GaP (P6_3/mmc, #194) by MS-B86bl → V/N 17 Å3/atom [measured: GaP (F-43m): volume = 20.24 Å³/atom (diffraction)]
InGa2N2As (P3m1), at 15 GPa by DFT-LDA → V/N 14 Å3/atom
PdAu2Sn4 (R-3m), +2% uniaxial strain along [0001] by optB88-vdW → V/N 25 Å3/atom
Ir4RhAl5 (P4/m, #83) by SG4 → V/N 13 Å3/atom
Tl2SbBi (I-42d) by DFT-LDA → V/N 37 Å3/atom
Mg3In (P6_3/mmc, #194) by HSE → V/N 23 Å3/atom
HfRuI6 (P-31m), +0.75% biaxial strain in the (0001) plane by PET-MAD-S 1.6+D3(BJ) (machine-learned potential) → V/N 35 Å3/atom
Ni3Pd (I4/mmm, #139) by HSE → V/N 12 Å3/atom